DFT results

GGA-PBEsol run on rhombohedral Ag1 Ga2 La1 (space group R-3m, #166) finished: min. optical phonon freq. at Γ (imag. as negative) = 89.28 cm^-1, basal-plane resistivity due to electron-phonon scattering at 300 K = 26.39 μΩ cm, ρc (phonon-limited, 300 K) = 42.43 μΩ cm, electron-phonon coupling constant λ = 0.463, 300 K electron mean free path = 5.689 nm
GGA-PBEsol run on tetragonal F2 K1 (space group I4/mmm, #139) finished: max. Γ phonon freq. (computed cell) = 430.4 cm^-1
r²SCAN run on tetragonal Bi1 O2 S1 Sc1 (space group P4mm, #99) finished: hole conductivity effective mass (directional harmonic mean) = 0.653 m_0
HSE run on Zn2Pb2SeS3 (space group Pm) finished: avg. NN distance at the Pb site (4 neighbors) = 2.932 Å
GGA-PBEsol run on orthorhombic Cu1 O3 Sr2 (space group Immm, #71), under biaxial strain of +2.4% in the (001) plane, other dimensions fixed (remark: without LO-TO splitting) finished: highest phonon wavenumber at q = 0 (without LO–TO splitting) = 486 cm^-1
PBEsol on HSE06 bands + spin-orbit coupling run on tetragonal Al1 Au1 S2 (space group P4₂/m, #84) finished: spherically averaged electron mobility μn (300 K) = 39.85 cm²/(V s), μn (⊥ c, T = 300 K) = 39.39 cm²/(V s), electron mobility parallel to c at 300 K = 40.77 cm²/(V s), directionally averaged hole mobility at 300 K = 60.92 cm²/(V s), μh in the basal plane at 300 K = 45.05 cm²/(V s), hole mobility along the c axis at 300 K = 92.67 cm²/(V s)
GGA-PBEsol run on Mo (space group Im-3m) finished: cell volume per atom = 15.3 Å³ per atom [measured: volume 15.57 Å³/atom (diffraction)]
HSE run on tetragonal Ag1 H3 Na1 (space group I4/mmm, #139) finished: bulk modulus B0 = 39 GPa
HSE run on cubic Ca1 N1 Sc3 (space group Pm-3m, #221) (remark: without LO-TO splitting) finished: highest phonon wavenumber at q = 0 (without LO–TO splitting) = 303 cm^-1
r²SCAN run on monoclinic I2 K1 (space group C2/m, #12) finished: cell volume per atom = 48.9 Å³ per atom
EAM (force field) run on monoclinic Ni1 Pt1 Ta10 (space group C2/m, #12) finished: θD from the mean sound velocity = 237.2 K
PET-OMat-S (machine-learned potential) run on hexagonal Al2 Au1 Ni1 Ti2 (space group P-6m2, #187) finished: min. optical phonon freq. at Γ (imag. as negative) = 66.28 cm^-1